Computed values

When S3O4Cl6 (C2) is calculated with DFT-HSE06, the theoretical band gap is 4.08 eV.
We ran DFT-HSE06 on Si2OBr6 (P42nm) and found that its theoretical band gap is 5.50 eV.
When orthorhombic RaBiO₂I (#63) is calculated with r2SCAN+rVV10, the theoretical band gap is 3.28 eV.
When CaBi2Te4 (R-3m) is calculated with HSE06 with spin-orbit coupling, the theoretical band gap is 0.31 eV.
When rhombohedral ordered BSe₀.₂S₀.₈ (#166) is calculated with DD-r2SCANH with spin-orbit coupling, the theoretical band gap is 3.12 eV.
When In2Si2O7 (C2/m) is calculated with an optimally tuned hybrid with spin-orbit coupling, the theoretical band gap is 6.06 eV.
When hexagonal KAs₄O₆Br (#191) is calculated with DD-r2SCANH with spin-orbit coupling, the theoretical band gap is 5.39 eV.
When phase V Na₂SO₄ is calculated with DFT-PBE, the theoretical band gap is 4.96 eV.
When hexagonal Cs₂AgTeCl (#194) is calculated with DFT-r2SCAN, the theoretical band gap is 1.24 eV.
We ran DFT-HSE06 on Sillén-type BaBiO₂Br (#63) and found that its theoretical band gap is 4.23 eV.
When monoclinic CoSc₄Cl₅ (#12) is calculated with DFT-HSE06, the theoretical band gap is 0.90 eV.
We ran an optimally tuned hybrid with spin-orbit coupling on K2SnAs2S6 (P-3) and found that its theoretical band gap is 2.32 eV. Measurements on it find an optical gap of 1.89 eV (at an unstated temperature, by diffuse reflectance, on a powder).
We ran HSEsol on NaAgCl4 (P21/c) and found that its theoretical band gap is 2.15 eV.
We ran DFT-r2SCAN on AcTh2Pt3Sn3 (P63/mcm) and found that its theoretical band gap is 0.00 eV.
We ran HSE06+D3 on monoclinic AgAu₅I₆ (#12) and found that its theoretical band gap is 2.08 eV.
We ran rev-vdW-DF2 on monoclinic PbAuSiTe₃ (#12) and found that its theoretical band gap is 0.32 eV.